Calculated properties

When Hf₂ZrPt₄Sb₄ in I-42m, no. 121 is calculated with r²SCAN, the largest shear thickness coupling k2 is 0.0 %, the largest clamped film e31f is 0.07 C/m² and the largest harvesting figure is 0.03 GPa.
When electrons in Sr2ZnMoO6 in Fm-3m is calculated with HSE06 with spin–orbit coupling, the Seebeck coefficient at 600 K (doping 1e+18 per cm³) is -764 μV/K, the Seebeck coefficient at 600 K (doping 1e+19 per cm³) is -566 μV/K, the Seebeck coefficient at 600 K (doping 1e+20 per cm³) is -369 μV/K and the Seebeck coefficient at 600 K (doping 1e+21 per cm³) is -181 μV/K.
When Rb₂CuTaSe₄ in Fddd, no. 70 is calculated with r2SCAN+rVV10, the calculated least direct gap with spin-orbit coupling is 2.35 eV.
We ran r2SCAN+U on CuCoFeF₆ in P4₂nm, no. 102 (at 300 K) and found that its lattice thermal conductivity within one 100 nm grain (a) is 2.7 W/(m K), its lattice thermal conductivity within one 100 nm grain (b) is 2.7 W/(m K) and its lattice thermal conductivity within one 100 nm grain (c) is 2.5 W/(m K).
When GaSe in C2/m (at 300 K) is calculated with r2SCAN+rVV10, the lattice thermal conductivity (a) is 3.0 W/(m K), the lattice thermal conductivity (b) is 15 W/(m K) and the lattice thermal conductivity (c) is 3.9 W/(m K). When GaSe (P-6m2) is measured, the thermal conductivity is 16.2 W/(m K) (single crystal, in the basal plane, 300 K, read from curves of Guseinov & Rasulov 1966) and the thermal conductivity is 2 W/(m K) (single crystal, along c, 300 K, read from curves of Guseinov & Rasulov 1966).
When Rb₂NaVF₆ in R-3m, no. 166 is calculated with r2SCAN+U, the isochoric specific heat at 298 K is 0.616 J/(g K).
We ran HSE06 with spin–orbit coupling on electrons in the conduction band of AgBi₂CuO₂Se₂ in P-4m2, no. 115 and found that its Seebeck coefficient at 600 K (doping 1e+18 per cm³) is -434 μV/K, its Seebeck coefficient at 600 K (doping 1e+19 per cm³) is -248 μV/K and its Seebeck coefficient at 600 K (doping 1e+20 per cm³) is -114 μV/K.
When Mg₃MnH₇ in P6₃/mmc, no. 194 is calculated with r²SCAN, the nearest neighbours (Mn–H) is 1.62 Å and the nearest neighbours (Mg–H) is 1.88 Å.